Calculated properties

GGA-PBEsol predicts that rhombohedral In2Sc2YN5 (R3m, rhombohedral) (+0.75% strain applied along the [11-20] axis) has a lattice constant c of 39.36 Å, a density of 6.409 g/cm³, a mean distance to the nearest neighbour of 2.282 Å, a shortest distance from Sc to its first shell of neighbours of 2.245 Å, a longest distance from Sc to its first shell of neighbours of 2.312 Å and a mean transverse strain of -0.178 %.
GGA-PBE gives orthorhombic Ti2N2O (Cmc2_1, orthorhombic) a formation energy of -1.83 eV/atom.
LAK gives SrNbO2S (P4/mmm) a formation energy of -2.47 eV/atom.
SCAN gives rhombohedral MoWC2 (R-3m, rhombohedral) (remark: doubtful: it includes the strain energy of another functional's geometry) a formation energy of 0.28 eV/atom.
revPBE predicts that tetragonal Hf2SrPbO6 (P4/mmm, tetragonal) has a calculated band gap of 3.26 eV.
r2SCAN meta-GGA gives a 2D sheet of GeS (germanium(II) sulfide) an electron affinity of 3.28 eV.
DFT-LDA predicts that w-aluminium nitride (-0.8% strain applied along the [0001] axis) has an electron effective mass of 0.32 m_e.
GGA-PBEsol predicts that tetragonal InYF6 (P4/mmm, tetragonal) has a static dielectric constant of 6.6.
SevenNet-0 (machine-learned potential) predicts that orthorhombic MoW (Cmmm, orthorhombic) has a volume of 16.1 Å³/atom.
GGA-PBEsol gives tetragonal TiHfC2 (P4/mmm, tetragonal) a volume of 11.2 Å³/atom.
GGA-PBE gives tetragonal Pt4Fe3Mn (I4/mmm, tetragonal) (using the MnFe3Ni4 cell parameters) a mean distance to the nearest neighbour of 2.528 Å and a mean distance from the Pt site to its 12 nearest neighbours of 2.532 Å.
GGA-PBEsol predicts that InGaAlP3 (C222) has a bulk modulus of 79 GPa.
GGA-PBE gives a 2D sheet of HfTe2 (hafnium(IV) telluride) (in-plane strain: +2%, biaxial) (remark: doubtful) a density of states within about 0.2 eV of the Fermi level of 0.160 states/eV per atom.
vdW-DF-cx gives Fe2RuNi (R-3m) a density of states within about 0.2 eV of the Fermi level of 1.196 states/eV per atom, a mean Fermi velocity of 2.890 10⁵ m/s, a spin polarisation near the Fermi level of -17.20 % and a largest spin moment on one atom of 2.091 μB.
MACE-MPA-0 (machine-learned potential) predicts that orthorhombic Ni5Pt4Fe2Mn (Pmm2, orthorhombic) has a formation energy of -0.21 eV/atom.
GLLB-SC predicts that CsCl-type CsI (Pm-3m) has an electron effective mass of 0.32 m_e. Measurements on CsI (Pm-3m) find an electron mass of 0.96 m_e (CsCl type, polaron mass).
PET-MAD-S 1.6 (machine-learned potential) gives LiZnP (F-43m) (+2.25% uniaxial strain along [110]) a volume of 15.8 Å³/atom. In the lab, unstrained LiZnP (F-43m) shows a volume of 16.08 Å³/atom (diffraction).
SevenNet-l3i5+D3(BJ) (machine-learned potential) gives trigonal SnLi2N2 (P-3m1, trigonal) (remark: without LO-TO splitting) a highest zone-center phonon of 557 cm-1.
PET-OMat-S (machine-learned potential) gives trigonal Co2NBr (P3m1, trigonal) an elastic constant C44 of 23.96 GPa, a Poisson's ratio (Hill average) of 0.262, a longitudinal speed of sound in a polycrystal of 3.747 km/s, a transverse speed of sound in a polycrystal of 2.129 km/s and an elastic Debye temperature of 290.9 K.
DFT-LDA gives trigonal NiCoFe (P3m1, trigonal) (remark: doubtful: it includes the strain energy of another functional's geometry) a formation energy of 0.05 eV/atom.
r2SCAN meta-GGA gives Ni2GeSi (P21) a volume of 12.0 Å³/atom.
GGA-PBE gives orthorhombic TaTiGe2 (Pmm2, orthorhombic) a volume of 16.7 Å³/atom.
Stillinger-Weber (force field) gives CdHgS2 (P-4m2) (-1.5% biaxial strain in the (001) plane) a lowest optical phonon at the zone centre (negative if imaginary) of 103.0 cm⁻¹.
PET-OMat-S (machine-learned potential) predicts that orthorhombic PtCoFe2 (Pmmm, orthorhombic) (remark: doubtful: it relaxed to a cell whose proportions differ from the given one's by over 8%; without LO-TO splitting) has a highest zone-center phonon of 231 cm-1.